Relaxed structures from a DFT study of interstitial Mn in GaSb (F-43m)

They can include metastable forms and reference structures, such as a clean host or a free molecule. Learned potentials proposed many of the starting structures, and made any amorphous part.

A periodic cell (Ga27MnSb27, charge +4, atomic moments summing to 4.5 μB), relaxed in r2SCAN+rVV10 with forces of up to 0.14 eV/Å left:
55
Lattice="9.157 0 -9.157 0 9.157 -9.157 9.157 9.157 0" pbc="T T T"
Sb 10.72 10.694 -16.76
Sb 13.739 13.723 -16.786
Sb 16.776 16.76 -16.777
Ga 15.253 12.225 -15.258
Ga 9.156 6.125 -15.244
Ga 12.2 9.154 -15.236
Sb 10.638 13.684 -13.759
Sb 13.794 16.855 -13.802
Sb 10.674 7.612 -13.722
Sb 7.637 10.694 -13.674
Sb 13.737 10.666 -13.737
Sb 16.78 13.72 -13.743
Ga 9.157 3.082 -12.208
Ga 6.133 6.124 -12.211
Ga 12.198 6.116 -12.201
Ga 9.16 9.153 -12.197
Ga 15.238 9.156 -12.198
Ga 12.198 12.169 -12.196
Mn 12.222 15.346 -12.176
Sb 10.674 4.571 -10.681
Sb 7.619 7.631 -10.663
Sb 13.718 7.611 -10.68
Sb 4.581 10.68 -10.659
Sb 10.66 10.662 -10.66
Sb 16.766 10.686 -10.714
Sb 7.616 13.718 -10.655
Sb 13.768 13.667 -10.627
Sb 10.594 16.852 -10.602
Ga 12.204 3.086 -9.162
Ga 9.164 6.126 -9.167
Ga 15.244 6.128 -9.158
Ga 12.202 9.155 -9.16
Ga 6.176 3.008 -9.064
Ga 3.028 6.124 -9.105
Ga 6.102 9.182 -9.141
Ga 9.143 12.22 -9.143
Ga 9.059 0.13 -9.046
Sb 7.623 4.627 -7.615
Sb 4.577 7.634 -7.622
Sb 10.662 7.633 -7.627
Sb 7.62 10.678 -7.621
Sb 13.682 10.686 -7.63
Sb 10.654 13.718 -7.618
Ga 6.193 0.132 -6.18
Ga 9.08 3.017 -6.159
Ga 3.035 3.084 -6.083
Ga 6.074 6.13 -6.075
Ga 12.21 6.128 -6.138
Ga 9.141 9.18 -6.104
Sb 4.563 4.569 -4.566
Sb 7.62 7.635 -4.579
Sb 10.657 10.68 -4.585
Ga 3.038 0.062 -3.041
Ga 6.08 3.087 -3.033
Ga 9.102 6.125 -3.029

A periodic cell (Ga27MnSb27, charge +2, atomic moments summing to 4.5 μB), relaxed in r2SCAN+rVV10 with forces of up to 0.23 eV/Å left:
55
Lattice="9.157 0 -9.157 0 9.157 -9.157 9.157 9.157 0" pbc="T T T"
Sb 10.664 10.682 -16.834
Sb 13.718 13.752 -16.83
Sb 16.766 16.802 -16.824
Ga 12.175 9.185 -15.269
Ga 9.171 12.194 -15.273
Ga 15.22 12.24 -15.271
Ga 12.198 15.239 -15.271
Ga 18.289 15.281 -15.302
Sb 10.653 7.636 -13.77
Sb 7.605 10.683 -13.78
Sb 13.717 10.692 -13.772
Sb 10.67 13.729 -13.763
Sb 16.771 13.763 -13.775
Sb 13.716 16.802 -13.781
Ga 12.188 12.193 -12.254
Ga 15.209 15.245 -12.255
Ga 9.153 9.187 -12.249
Ga 15.216 9.175 -12.235
Ga 9.166 15.239 -12.229
Sb 10.702 4.528 -10.784
Sb 4.517 10.727 -10.77
Sb 7.599 7.637 -10.737
Sb 13.714 7.628 -10.717
Sb 10.665 10.695 -10.722
Sb 16.77 10.676 -10.721
Sb 13.697 13.728 -10.736
Sb 7.603 13.757 -10.71
Sb 10.655 16.803 -10.711
Ga 9.222 6.036 -9.28
Ga 12.193 3.061 -9.165
Ga 15.244 6.122 -9.183
Ga 12.192 9.176 -9.217
Ga 6.025 9.255 -9.217
Ga 9.165 12.238 -9.217
Ga 15.205 12.191 -9.233
Ga 12.179 15.242 -9.223
Sb 7.612 4.536 -7.682
Mn 7.608 7.489 -7.746
Sb 4.529 7.636 -7.668
Sb 10.679 7.627 -7.666
Sb 7.611 10.742 -7.665
Sb 13.715 10.677 -7.669
Sb 10.659 13.759 -7.66
Ga 12.182 12.205 -6.183
Ga 6.031 6.058 -6.079
Ga 9.156 9.21 -6.107
Ga 15.243 9.16 -6.146
Sb 4.527 4.536 -4.597
Sb 7.613 7.628 -4.588
Sb 10.69 10.709 -4.593
Ga 6.126 3.063 -3.09
Ga 3.041 6.136 -3.104
Ga 12.183 9.124 -3.092
Ga 9.093 12.201 -3.108
Ga 9.13 9.161 -0.029

A periodic cell (Ga27MnSb27, charge +1, atomic moments summing to 3.8 μB), relaxed in r2SCAN+rVV10 with forces of up to 0.10 eV/Å left:
55
Lattice="9.157 0 -9.157 0 9.157 -9.157 9.157 9.157 0" pbc="T T T"
Sb 10.677 10.684 -16.793
Sb 13.726 13.745 -16.807
Sb 16.788 16.773 -16.812
Ga 12.16 9.174 -15.23
Sb 7.619 10.688 -13.767
Sb 10.666 13.732 -13.761
Sb 16.812 13.665 -13.805
Sb 13.732 16.773 -13.755
Sb 10.663 7.611 -13.743
Sb 13.73 10.682 -13.735
Ga 9.157 9.176 -12.263
Ga 15.346 15.201 -12.302
Ga 12.192 12.22 -12.236
Sb 10.673 4.58 -10.705
Sb 7.679 7.618 -10.734
Sb 13.72 7.633 -10.7
Sb 4.556 10.737 -10.701
Sb 10.68 10.68 -10.712
Sb 16.782 10.674 -10.692
Sb 7.621 13.744 -10.695
Sb 13.741 13.751 -10.7
Sb 10.695 16.772 -10.684
Mn 4.691 7.609 -10.608
Ga 12.174 3.069 -9.154
Ga 9.152 6.082 -9.164
Ga 6.071 9.14 -9.151
Ga 12.196 9.155 -9.179
Ga 9.134 12.184 -9.207
Ga 15.266 12.202 -9.158
Ga 3.028 6.077 -9.061
Sb 10.671 7.632 -7.658
Sb 7.613 10.663 -7.663
Sb 13.73 10.667 -7.653
Sb 7.624 4.576 -7.639
Sb 10.652 13.676 -7.631
Sb 4.563 7.626 -7.521
Ga 9.148 3.047 -6.126
Ga 6.121 6.055 -6.073
Ga 12.18 6.092 -6.13
Ga 9.132 9.126 -6.133
Ga 15.271 9.149 -6.129
Ga 6.063 12.178 -6.147
Ga 12.23 12.187 -6.115
Ga 9.157 15.255 -6.13
Sb 4.561 4.563 -4.573
Sb 7.625 7.628 -4.577
Sb 10.648 10.681 -4.625
Ga 6.118 3.053 -3.079
Ga 3.044 6.101 -3.061
Ga 9.158 6.089 -3.071
Ga 6.097 9.15 -3.057
Ga 12.183 9.205 -3.089
Ga 9.159 12.189 -3.044
Ga 0.004 0.002 -0.001
Ga 6.09 6.11 -0.02

A periodic cell (Ga27MnSb27, charge +1, atomic moments summing to 3.7 μB), relaxed in r2SCAN+rVV10:
55
Lattice="9.157 0 -9.157 0 9.157 -9.157 9.157 9.157 0" pbc="T T T"
Ga 15.255 15.283 -18.264
Sb 10.687 10.69 -16.794
Sb 13.738 13.739 -16.785
Sb 16.814 16.815 -16.786
Ga 6.132 9.18 -15.26
Ga 12.222 9.181 -15.261
Sb 10.681 7.665 -13.753
Sb 13.773 10.707 -13.772
Sb 10.741 13.743 -13.771
Sb 16.814 13.756 -13.756
Sb 13.764 16.803 -13.754
Sb 7.638 10.732 -13.74
Ga 9.229 15.272 -12.267
Ga 6.13 6.118 -12.232
Ga 12.164 6.141 -12.19
Ga 9.155 9.184 -12.228
Ga 15.291 9.209 -12.228
Ga 12.266 12.225 -12.239
Ga 6.053 12.131 -12.147
Sb 10.682 4.588 -10.685
Sb 13.795 7.622 -10.729
Sb 7.644 7.651 -10.708
Sb 4.528 10.645 -10.652
Sb 10.749 10.675 -10.739
Sb 16.826 10.711 -10.701
Sb 13.769 13.754 -10.706
Sb 10.687 16.794 -10.697
Sb 7.627 13.695 -10.563
Ga 6.142 3.079 -9.186
Ga 3.091 6.122 -9.189
Ga 9.166 6.127 -9.187
Ga 6.132 9.156 -9.168
Ga 12.276 9.157 -9.21
Ga 9.288 12.173 -9.162
Ga 12.202 3.072 -9.15
Sb 7.662 4.608 -7.657
Sb 10.752 7.624 -7.701
Sb 7.654 10.721 -7.687
Sb 13.796 10.681 -7.681
Sb 4.583 7.66 -7.64
Sb 10.723 13.778 -7.65
Ga 9.308 9.262 -6.254
Ga 6.163 6.176 -6.165
Ga 12.238 12.181 -6.201
Ga 9.179 3.081 -6.122
Ga 0.021 6.118 -6.117
Ga 12.245 6.126 -6.119
Ga 6.147 12.232 -6.129
Sb 7.742 7.835 -4.664
Sb 4.486 4.573 -4.568
Sb 10.738 10.725 -4.596
Mn 6.885 5.406 -3.805
Ga 0.025 3.073 -3.082
Ga 12.21 9.138 -3.089
Ga 0.012 0.012 -0.016

A periodic cell (Ga27MnSb27, atomic moments summing to 3.2 μB), relaxed in r2SCAN+rVV10 with forces of up to 0.13 eV/Å left:
55
Lattice="9.157 0 -9.157 0 9.157 -9.157 9.157 9.157 0" pbc="T T T"
Sb 10.656 10.748 -16.751
Sb 13.876 13.763 -16.823
Sb 16.833 16.793 -16.815
Ga 9.011 12.08 -15.13
Sb 10.71 7.628 -13.767
Sb 13.769 10.684 -13.761
Sb 10.644 13.691 -13.776
Sb 16.824 13.725 -13.759
Sb 13.684 16.701 -13.793
Sb 7.535 10.542 -13.66
Ga 12.232 12.206 -12.253
Ga 9.19 9.089 -12.184
Ga 6.074 12.177 -12.183
Ga 15.277 15.244 -12.244
Sb 10.751 4.603 -10.815
Sb 7.664 7.558 -10.666
Sb 13.782 7.644 -10.714
Sb 4.565 10.628 -10.68
Sb 10.7 10.692 -10.727
Sb 16.819 10.689 -10.707
Sb 7.658 13.715 -10.734
Sb 13.753 13.725 -10.709
Sb 10.687 16.774 -10.706
Ga 6.146 3.056 -9.181
Ga 9.29 6.088 -9.17
Ga 6.136 9.119 -9.164
Ga 12.268 9.203 -9.22
Ga 9.18 12.205 -9.186
Ga 12.232 15.256 -9.184
Mn 10.639 4.477 -7.668
Sb 10.717 7.748 -7.67
Sb 7.651 10.679 -7.667
Sb 13.773 10.696 -7.654
Sb 10.708 13.727 -7.661
Sb 7.674 4.546 -7.605
Sb 4.59 7.624 -7.643
Ga 12.169 6.048 -6.253
Ga 3.078 3.049 -6.128
Ga 6.146 6.1 -6.125
Ga 15.219 9.076 -6.15
Ga 3.069 9.177 -6.127
Ga 9.162 9.184 -6.12
Ga 6.155 12.182 -6.118
Ga 9.187 15.248 -6.131
Sb 4.632 4.561 -4.616
Sb 7.656 7.639 -4.609
Sb 10.71 10.68 -4.606
Ga 3.143 6.13 -3.121
Ga 9.165 6.092 -3.095
Ga 12.206 9.115 -3.092
Ga 6.143 9.163 -3.079
Ga 9.183 12.187 -3.085
Ga 6.184 6.123 -0.07
Ga 0.041 0.024 -0.017
Ga 3.132 3.109 -0.048

A periodic cell (Ga27MnSb27, atomic moments summing to 3 μB), relaxed in r2SCAN+rVV10 with forces of up to 0.10 eV/Å left:
55
Lattice="9.157 0 -9.157 0 9.157 -9.157 9.157 9.157 0" pbc="T T T"
Sb 10.687 10.777 -16.775
Sb 13.716 13.688 -16.778
Sb 16.601 16.796 -16.799
Mn 9.877 8.355 -15.976
Ga 12.193 15.225 -15.262
Ga 15.25 12.18 -15.242
Sb 7.626 10.646 -13.737
Sb 13.708 10.646 -13.736
Sb 10.673 13.722 -13.715
Sb 16.78 13.729 -13.737
Sb 13.7 16.757 -13.722
Sb 10.679 7.632 -13.556
Ga 15.241 9.132 -12.195
Ga 6.096 12.16 -12.216
Ga 12.195 12.177 -12.204
Ga 9.141 15.236 -12.198
Ga 15.257 15.253 -12.208
Ga 9.114 9.164 -12.127
Sb 10.667 4.526 -10.674
Sb 13.719 7.593 -10.68
Sb 4.59 10.601 -10.702
Sb 16.782 10.647 -10.665
Sb 10.677 10.674 -10.653
Sb 7.63 13.682 -10.689
Sb 13.745 13.698 -10.694
Sb 10.673 16.751 -10.682
Sb 7.617 7.595 -10.648
Ga 3.104 12.168 -9.214
Ga 6.068 15.173 -9.193
Ga 12.224 15.228 -9.168
Ga 9.152 18.271 -9.158
Ga 9.159 6.061 -9.144
Ga 6.106 9.109 -9.126
Ga 12.193 9.113 -9.149
Ga 9.152 12.181 -9.13
Ga 15.257 12.176 -9.144
Sb 7.614 4.56 -7.623
Sb 4.586 7.589 -7.622
Sb 10.665 7.601 -7.619
Sb 7.616 10.662 -7.616
Sb 13.697 10.674 -7.636
Sb 10.678 13.721 -7.638
Ga 9.132 3.068 -6.078
Ga 6.098 6.07 -6.092
Ga 3.06 9.093 -6.096
Ga 9.136 9.125 -6.092
Ga 15.176 9.167 -6.069
Ga 12.168 12.178 -6.116
Ga 9.136 15.229 -6.107
Sb 4.569 4.521 -4.596
Sb 7.611 7.603 -4.564
Sb 10.659 10.66 -4.574
Ga 12.168 9.112 -3.057
Ga 9.132 12.178 -3.051
Ga 3.08 6.012 -3.025

A periodic cell (Ga27MnSb27, charge +2, atomic moments summing to 4.5 μB), relaxed in r2SCAN+rVV10:
55
Lattice="9.157 0 -9.157 0 9.157 -9.157 9.157 9.157 0" pbc="T T T"
Ga 12.228 12.217 -18.294
Ga 15.265 15.265 -18.303
Ga 9.166 9.162 -18.241
Sb 10.71 10.702 -16.765
Sb 13.738 13.754 -16.782
Sb 16.784 16.776 -16.77
Ga 15.254 12.219 -15.27
Ga 12.214 15.266 -15.258
Ga 9.168 6.113 -15.241
Ga 6.127 9.153 -15.232
Ga 12.199 9.15 -15.233
Ga 9.172 12.186 -15.218
Sb 10.689 7.623 -13.722
Sb 7.648 10.666 -13.713
Sb 13.732 10.702 -13.747
Sb 10.701 13.742 -13.731
Sb 16.777 13.74 -13.748
Sb 13.739 16.783 -13.735
Ga 9.17 3.109 -12.212
Ga 6.12 6.114 -12.208
Ga 12.209 6.111 -12.198
Ga 9.168 9.136 -12.197
Ga 3.096 9.162 -12.195
Ga 15.221 9.166 -12.206
Ga 6.14 12.186 -12.193
Ga 12.196 12.19 -12.201
Ga 9.166 15.231 -12.195
Sb 10.707 4.581 -10.661
Sb 7.639 7.624 -10.682
Sb 13.739 7.625 -10.67
Sb 4.591 10.699 -10.66
Sb 10.683 10.672 -10.685
Sb 7.629 13.739 -10.662
Sb 13.745 13.724 -10.717
Sb 16.754 10.727 -10.631
Sb 10.748 16.728 -10.6
Ga 9.167 6.112 -9.164
Ga 6.128 9.15 -9.171
Ga 12.201 9.153 -9.166
Ga 9.168 12.191 -9.172
Ga 6.047 3.129 -9.072
Ga 3.16 6.018 -9.059
Sb 7.691 4.567 -7.615
Sb 10.692 7.626 -7.631
Sb 4.593 7.675 -7.615
Sb 13.752 10.638 -7.631
Sb 7.616 10.704 -7.641
Sb 10.655 13.73 -7.629
Ga 3.161 3.141 -6.187
Ga 6.04 6.018 -6.178
Ga 9.158 9.169 -6.152
Sb 7.581 7.582 -4.627
Sb 10.749 10.743 -4.641
Sb 4.599 4.573 -4.524
Mn 9.201 9.173 -3.051

A periodic cell (Ga27MnSb27, charge +2, atomic moments summing to 4.5 μB), relaxed in r2SCAN+rVV10 with forces of up to 0.19 eV/Å left:
55
Lattice="9.157 0 -9.157 0 9.157 -9.157 9.157 9.157 0" pbc="T T T"
Sb 10.675 10.682 -16.819
Sb 13.705 13.704 -16.82
Sb 16.8 16.727 -16.789
Ga 15.249 18.298 -15.238
Sb 10.667 7.667 -13.795
Sb 7.638 10.684 -13.773
Sb 13.721 10.676 -13.779
Sb 10.669 13.723 -13.769
Sb 16.739 13.741 -13.816
Sb 13.699 16.768 -13.774
Ga 12.193 12.187 -12.262
Ga 15.251 15.267 -12.253
Ga 9.129 9.14 -12.237
Ga 6.097 12.17 -12.237
Sb 13.67 7.559 -10.772
Sb 16.881 10.778 -10.814
Sb 13.715 13.727 -10.76
Sb 10.699 4.589 -10.692
Sb 7.614 7.617 -10.727
Sb 4.57 10.657 -10.728
Sb 10.666 10.677 -10.741
Sb 7.631 13.703 -10.732
Sb 10.661 16.775 -10.748
Mn 15.3 9.225 -9.292
Ga 6.107 3.104 -9.213
Ga 9.136 6.108 -9.199
Ga 6.091 9.131 -9.206
Ga 12.14 9.137 -9.191
Ga 9.13 12.157 -9.197
Ga 6.088 15.175 -9.196
Ga 12.217 15.271 -9.229
Sb 7.64 4.574 -7.659
Sb 4.57 7.617 -7.687
Sb 10.67 7.598 -7.653
Sb 7.611 10.647 -7.678
Sb 10.672 13.729 -7.745
Sb 13.688 10.702 -7.631
Ga 6.103 6.112 -6.165
Ga 3.064 9.144 -6.17
Ga 9.13 9.133 -6.152
Ga 6.095 12.164 -6.165
Ga 9.158 3.042 -6.138
Ga 2.986 3.134 -6.112
Ga 12.197 6.071 -6.137
Ga 9.23 15.189 -6.108
Sb 10.69 10.653 -4.659
Sb 4.619 4.56 -4.632
Sb 7.63 7.608 -4.612
Ga 0.113 3.174 -3.225
Ga 2.98 6.029 -3.201
Ga 9.145 6.075 -3.091
Ga 12.198 9.149 -3.09
Ga 6.115 9.156 -3.123
Ga 3.056 3.01 -0.05
Ga 9.187 9.154 -0.048

A periodic cell (Ga27MnSb27, charge +1, atomic moments summing to 3.8 μB), relaxed in r2SCAN+rVV10 with forces of up to 0.14 eV/Å left:
55
Lattice="9.157 0 -9.157 0 9.157 -9.157 9.157 9.157 0" pbc="T T T"
Ga 9.162 9.192 -18.263
Sb 16.771 16.776 -16.753
Sb 10.701 10.676 -16.737
Sb 13.716 13.679 -16.741
Ga 6.076 9.152 -15.221
Ga 12.213 15.25 -15.24
Ga 18.305 15.23 -15.228
Sb 10.725 13.647 -13.753
Sb 10.652 7.616 -13.701
Sb 13.731 10.644 -13.707
Sb 7.613 10.672 -13.7
Sb 16.767 13.724 -13.705
Sb 13.72 16.767 -13.701
Ga 9.219 15.188 -12.299
Ga 12.15 6.043 -12.197
Ga 6.09 6.087 -12.176
Ga 9.131 9.138 -12.175
Ga 15.209 9.125 -12.156
Ga 6.076 12.202 -12.185
Ga 12.216 12.155 -12.153
Ga 18.308 12.195 -12.196
Ga 12.192 18.3 -12.188
Sb 7.609 7.615 -10.654
Sb 4.563 10.664 -10.657
Sb 10.647 10.671 -10.651
Sb 13.714 13.724 -10.659
Sb 7.624 13.753 -10.672
Sb 10.651 16.758 -10.668
Sb 10.642 4.551 -10.645
Sb 13.592 7.612 -10.634
Sb 16.772 10.71 -10.644
Ga 3.037 12.19 -9.152
Ga 9.13 6.089 -9.128
Ga 15.16 6.095 -9.094
Ga 6.088 9.139 -9.132
Ga 12.147 9.165 -9.081
Ga 9.147 12.212 -9.118
Ga 15.218 12.199 -9.108
Ga 12.187 15.231 -9.123
Sb 7.607 4.561 -7.611
Sb 4.558 7.615 -7.615
Sb 10.656 7.597 -7.591
Sb 7.617 10.667 -7.615
Sb 13.71 10.667 -7.593
Sb 10.671 13.72 -7.592
Ga 9.114 3.022 -6.094
Ga 6.061 6.063 -6.093
Ga 3.042 9.108 -6.064
Ga 9.166 9.159 -6.091
Ga 6.118 12.172 -6.065
Ga 12.189 12.185 -6.073
Sb 4.548 4.56 -4.554
Sb 7.638 7.597 -4.618
Sb 10.668 10.669 -4.549
Mn 7.509 7.575 -1.647

A periodic cell (Ga27MnSb27, atomic moments summing to 3.2 μB), relaxed in r2SCAN+rVV10 with forces of up to 0.14 eV/Å left:
55
Lattice="9.157 0 -9.157 0 9.157 -9.157 9.157 9.157 0" pbc="T T T"
Sb 13.862 13.748 -16.839
Sb 16.809 16.785 -16.818
Sb 10.648 10.752 -16.748
Ga 12.203 9.172 -15.279
Ga 8.993 12.092 -15.137
Sb 10.684 7.627 -13.766
Sb 13.743 10.684 -13.761
Sb 10.635 13.697 -13.787
Sb 16.798 13.722 -13.762
Sb 13.701 16.713 -13.77
Sb 7.532 10.548 -13.656
Ga 12.207 12.207 -12.253
Ga 9.172 9.084 -12.17
Ga 6.063 12.177 -12.185
Ga 15.279 15.242 -12.22
Sb 10.708 4.596 -10.793
Sb 13.751 7.64 -10.72
Sb 4.567 10.618 -10.682
Sb 10.682 10.692 -10.722
Sb 16.792 10.682 -10.705
Sb 7.649 13.717 -10.739
Sb 13.731 13.724 -10.706
Sb 10.667 16.779 -10.704
Sb 7.67 7.544 -10.632
Ga 12.239 9.19 -9.216
Ga 9.162 12.206 -9.184
Ga 15.262 12.194 -9.181
Ga 12.21 15.258 -9.183
Ga 9.271 6.046 -9.095
Ga 6.125 9.106 -9.148
Sb 7.639 10.678 -7.664
Sb 10.689 13.728 -7.657
Mn 10.759 4.449 -7.581
Sb 7.618 4.538 -7.604
Sb 4.567 7.62 -7.634
Sb 10.705 7.74 -7.647
Sb 13.741 10.681 -7.644
Ga 12.211 6.082 -6.232
Ga 6.108 6.094 -6.11
Ga 15.219 9.083 -6.146
Ga 9.144 9.185 -6.111
Ga 6.132 12.178 -6.121
Ga 12.209 12.204 -6.122
Ga 9.164 15.246 -6.13
Sb 4.594 4.557 -4.598
Sb 7.629 7.639 -4.609
Sb 10.692 10.677 -4.593
Ga 3.095 6.122 -3.109
Ga 9.152 6.098 -3.104
Ga 12.195 9.112 -3.086
Ga 6.115 9.161 -3.08
Ga 9.152 12.184 -3.085
Ga 3.114 3.088 -0.079
Ga 6.16 6.121 -0.083
Ga 0.02 0.027 -0.009

A periodic cell (Ga27MnSb27, atomic moments summing to 3 μB), relaxed in r2SCAN+rVV10:
55
Lattice="9.157 0 -9.157 0 9.157 -9.157 9.157 9.157 0" pbc="T T T"
Sb 10.866 10.69 -16.754
Sb 13.766 13.72 -16.78
Sb 16.785 16.764 -16.784
Ga 12.201 15.216 -15.27
Ga 9.145 12.164 -15.248
Ga 15.239 18.266 -15.248
Sb 16.782 13.714 -13.76
Sb 10.662 7.564 -13.73
Sb 7.622 10.639 -13.734
Sb 13.74 10.633 -13.736
Sb 10.674 13.694 -13.745
Sb 13.715 16.738 -13.72
Ga 9.158 9.125 -12.221
Ga 6.125 12.154 -12.2
Ga 12.221 12.176 -12.223
Ga 9.172 15.228 -12.198
Ga 15.265 15.213 -12.206
Ga 12.203 18.291 -12.203
Sb 16.82 10.653 -10.855
Sb 10.675 4.543 -10.676
Sb 7.625 7.615 -10.704
Sb 13.726 7.575 -10.665
Sb 4.596 10.645 -10.689
Sb 10.689 10.648 -10.701
Sb 7.637 13.704 -10.688
Sb 13.762 13.673 -10.676
Sb 10.695 16.762 -10.668
Ga 9.166 6.123 -9.18
Ga 6.106 9.113 -9.15
Ga 12.2 9.119 -9.163
Ga 15.261 12.119 -9.163
Ga 3.124 12.217 -9.185
Ga 9.164 12.168 -9.173
Ga 6.132 15.228 -9.15
Ga 12.226 15.207 -9.166
Ga 0.041 9.111 -9.133
Mn 8.434 2.248 -8.433
Sb 7.618 4.667 -7.642
Sb 4.593 7.568 -7.634
Sb 10.686 7.607 -7.63
Sb 7.637 10.646 -7.642
Sb 13.72 10.631 -7.636
Sb 10.682 13.703 -7.649
Ga 3.084 9.046 -6.059
Ga 9.148 9.115 -6.106
Ga 6.11 12.154 -6.107
Ga 12.202 12.159 -6.14
Ga 9.144 15.221 -6.133
Ga 6.056 6.054 -6.036
Sb 4.552 4.493 -4.557
Sb 7.639 7.576 -4.579
Sb 10.698 10.646 -4.609
Ga 6.071 9.066 -3.068
Ga 9.198 12.212 -3.13
Ga 3.046 6.053 -3.043

A periodic cell (Ga27MnSb27, charge -1, atomic moments summing to 3.7 μB), relaxed in r2SCAN+rVV10 with forces of up to 0.25 eV/Å left:
55
Lattice="9.157 0 -9.157 0 9.157 -9.157 9.157 9.157 0" pbc="T T T"
Ga 12.221 12.231 -18.295
Ga 9.186 9.182 -18.244
Sb 10.694 10.743 -16.736
Sb 13.724 13.788 -16.749
Sb 16.786 16.83 -16.736
Ga 9.18 6.162 -15.215
Ga 6.099 9.191 -15.198
Ga 12.222 9.219 -15.208
Ga 9.141 12.235 -15.209
Ga 15.273 12.285 -15.203
Sb 10.704 7.691 -13.685
Sb 7.627 10.721 -13.683
Sb 13.745 10.753 -13.682
Sb 10.688 13.784 -13.704
Sb 16.824 13.794 -13.671
Sb 13.695 16.824 -13.734
Ga 12.217 6.116 -12.177
Ga 6.103 6.26 -12.173
Ga 3.075 9.188 -12.171
Ga 9.158 9.212 -12.173
Ga 15.261 9.212 -12.156
Ga 6.115 12.249 -12.162
Ga 12.229 12.284 -12.149
Sb 10.71 4.61 -10.633
Sb 7.667 7.725 -10.604
Sb 13.726 7.679 -10.649
Sb 4.596 10.72 -10.649
Sb 10.698 10.734 -10.643
Sb 16.812 10.716 -10.616
Sb 7.64 13.786 -10.637
Sb 13.767 13.794 -10.602
Sb 10.695 16.829 -10.64
Ga 7.785 4.561 -10.497
Mn 9.126 6.089 -9.156
Ga 3.064 6.163 -9.091
Ga 15.254 6.153 -9.118
Ga 6.102 9.214 -9.113
Ga 12.164 9.151 -9.104
Ga 9.165 12.247 -9.111
Ga 6.049 3.02 -8.976
Sb 10.604 7.624 -7.652
Sb 7.645 4.62 -7.554
Sb 4.591 7.691 -7.566
Sb 7.63 10.74 -7.573
Sb 10.689 13.784 -7.587
Sb 13.659 10.654 -7.547
Ga 3.063 3.102 -6.055
Ga 12.162 6.174 -6.113
Ga 9.158 9.16 -6.095
Ga 6.098 6.121 -6.046
Sb 10.733 10.654 -4.612
Sb 4.588 4.625 -4.525
Sb 7.62 7.683 -4.532
Ga 0.128 3.014 -3.079
Ga 9.162 6.151 -3.019

A periodic cell (Ga27MnSb27, charge -2, atomic moments summing to 3.1 μB), relaxed in r2SCAN+rVV10:
55
Lattice="9.157 0 -9.157 0 9.157 -9.157 9.157 9.157 0" pbc="T T T"
Ga 9.159 9.182 -18.267
Sb 10.681 10.728 -16.74
Sb 13.709 13.768 -16.745
Sb 16.774 16.836 -16.739
Ga 9.169 6.136 -15.25
Ga 6.087 9.195 -15.196
Ga 12.219 9.203 -15.209
Ga 15.279 12.268 -15.212
Sb 10.688 7.671 -13.699
Sb 7.638 10.722 -13.681
Sb 13.748 10.733 -13.679
Sb 10.676 13.765 -13.722
Sb 16.82 13.8 -13.705
Sb 13.737 16.798 -13.685
Ga 12.204 6.114 -12.164
Ga 3.076 9.195 -12.178
Ga 9.158 9.189 -12.176
Ga 15.277 9.171 -12.162
Ga 6.109 12.243 -12.167
Ga 12.207 12.268 -12.155
Ga 6.153 6.199 -12.122
Sb 10.684 16.834 -10.651
Sb 10.682 4.639 -10.608
Sb 7.694 7.726 -10.565
Sb 13.72 7.676 -10.639
Sb 4.598 10.722 -10.635
Sb 10.693 10.711 -10.643
Sb 16.79 10.708 -10.631
Sb 7.635 13.779 -10.636
Sb 13.725 13.792 -10.606
Ga 7.809 4.713 -10.517
Ga 12.191 3.075 -9.149
Ga 3.021 6.135 -9.105
Ga 15.245 6.142 -9.109
Mn 9.193 6.158 -9.093
Ga 6.091 9.195 -9.109
Ga 12.191 9.17 -9.08
Ga 9.151 12.226 -9.109
Ga 6.097 3.068 -9.049
Sb 7.67 4.651 -7.588
Sb 4.568 7.67 -7.584
Sb 10.656 7.656 -7.599
Sb 7.624 10.707 -7.568
Sb 13.707 10.701 -7.576
Sb 10.682 13.766 -7.591
Ga 3.074 3.092 -6.055
Ga 9.124 3.082 -6.083
Ga 6.098 6.102 -6.08
Ga 12.187 6.172 -6.082
Ga 9.187 9.177 -6.072
Sb 7.626 7.665 -4.569
Sb 10.716 10.701 -4.574
Sb 4.59 4.641 -4.522
Ga 0.067 3.046 -3.034
Ga 9.159 6.144 -3.03

A periodic cell (Ga27MnSb27, charge -2, atomic moments summing to 1.5 μB), relaxed in r2SCAN+rVV10 with forces of up to 0.11 eV/Å left:
55
Lattice="9.157 0 -9.157 0 9.157 -9.157 9.157 9.157 0" pbc="T T T"
Ga 15.254 15.299 -18.259
Ga 9.179 9.204 -18.247
Sb 10.708 10.74 -16.722
Sb 13.736 13.752 -16.741
Sb 16.787 16.837 -16.734
Ga 9.177 6.159 -15.211
Ga 12.226 9.208 -15.195
Ga 15.299 12.279 -15.173
Sb 13.659 16.813 -13.768
Sb 10.705 7.685 -13.673
Sb 7.622 10.715 -13.696
Sb 13.759 10.741 -13.664
Sb 10.691 13.75 -13.687
Sb 16.838 13.811 -13.632
Ga 12.235 6.106 -12.181
Ga 6.099 6.323 -12.169
Ga 9.145 9.213 -12.169
Ga 6.108 12.242 -12.174
Ga 9.165 15.297 -12.174
Ga 15.298 9.236 -12.111
Ga 12.262 12.286 -12.12
Sb 4.591 10.714 -10.654
Ga 7.736 4.706 -10.553
Sb 10.707 4.688 -10.578
Sb 7.723 7.705 -10.557
Sb 13.738 7.673 -10.646
Sb 10.702 10.733 -10.644
Sb 16.826 10.786 -10.588
Sb 7.632 13.774 -10.636
Sb 13.798 13.818 -10.58
Sb 10.688 16.838 -10.641
Ga 12.212 3.076 -9.153
Mn 9.092 6.054 -9.215
Ga 3.048 6.156 -9.093
Ga 12.124 9.1 -9.105
Ga 6.104 9.201 -9.127
Ga 9.162 12.237 -9.107
Ga 6.09 3.069 -8.909
Sb 10.539 7.506 -7.728
Sb 7.732 4.715 -7.584
Sb 4.589 7.687 -7.568
Sb 13.638 10.643 -7.586
Sb 7.626 10.725 -7.568
Sb 10.68 13.785 -7.583
Ga 6.075 0.042 -6.056
Ga 3.046 3.067 -6.065
Ga 9.123 3.084 -6.069
Ga 6.113 6.117 -6.061
Ga 12.132 6.131 -6.136
Ga 9.159 9.093 -6.136
Sb 4.586 4.605 -4.555
Sb 10.686 10.634 -4.632
Sb 7.612 7.681 -4.517
Ga 3.061 0.039 -3.033
Ga 0.189 3.05 -3.03
